Calculated properties

formula	symmetry	observed	theory	remark	result
CdFeF4	I4/mcm	-	r2SCAN+U	-	highest magnetic moment on any atom 3.48 μB; magnetization 0.00 T; energy gain of the FM state over the most stable alternative spin configuration -3 meV per magnetic atom
GdFeIr	Imma, #74	-	DFT-PBE	-	highest magnetic moment on any atom 7.10 μB; magnetization 1.06 T; magnitude of the spin polarisation P at the Fermi energy 8 %; energy gain of the FM state over the most stable alternative spin configuration -70 meV per magnetic atom
Ba2LuWO6	R-3m, #166	-	r2SCAN+U	-	highest magnetic moment on any atom 0.44 μB; magnetization 0.00 T
marcasite-type manganese diantimonide	-	ordered moment = 2.7 μB (for Mn, 4 K, powder neutron diffraction)	DFT-PBE	-	highest magnetic moment on any atom 2.56 μB; magnetization 0.00 T; magnitude of the spin polarisation P at the Fermi energy 0.0 %; energy gain of the FM state over the most stable alternative spin configuration -53 meV per magnetic atom
CeFe6Pd9	R-3m, #166	-	DFT (r2SCAN)	-	highest magnetic moment on any atom 3.39 μB; magnetization 1.02 T; magnitude of the spin polarisation P at the Fermi energy 59 %; energy gain of the FM state over the most stable alternative spin configuration 5 meV per magnetic atom
Y2CrVO8	F222, #22	-	r2SCAN+U	the magnetic order is undecided	highest magnetic moment on any atom 0.78 μB; magnetization 0.07 T; energy gain of the FM state over the most stable alternative spin configuration 1 meV per magnetic atom
NbVBr2Cl2	P2/c, #13	-	r2SCAN+U+rVV10	-	highest magnetic moment on any atom 2.42 μB; magnetization 0.00 T; energy gain of the FM state over the most stable alternative spin configuration -216 meV per magnetic atom
Sr2BeMnN4	Cmc21, #36	-	DFT (r2SCAN)	-	highest magnetic moment on any atom 0.89 μB; magnetization 0.00 T; energy gain of the FM state over the most stable alternative spin configuration -2 meV per magnetic atom
technetium(III) bromide (TcBr3)	R-3c, #167	-	r2SCAN+rVV10	-	highest magnetic moment on any atom 1.49 μB; magnetization 0.00 T; magnitude of the spin polarisation P at the Fermi energy 0.0 %; energy gain of the FM state over the most stable alternative spin configuration -44 meV per magnetic atom
TiFeBe4	Cmmm, #65	-	DFT (r2SCAN)	-	highest magnetic moment on any atom 2.16 μB; magnetization 0.19 T; magnitude of the spin polarisation P at the Fermi energy 6 %; energy gain of the FM state over the most stable alternative spin configuration 37 meV per magnetic atom
GdCoGa	Pnma, #62	-	DFT (r2SCAN)	-	highest magnetic moment on any atom 7.24 μB; magnetization 1.35 T; magnitude of the spin polarisation P at the Fermi energy 48 %
RbEuF3	Pnma, #62	-	DFT-PBE	-	highest magnetic moment on any atom 6.68 μB; magnetization 0.77 T; magnitude of the spin polarisation P at the Fermi energy 91 %; energy gain of the FM state over the most stable alternative spin configuration 1 meV per magnetic atom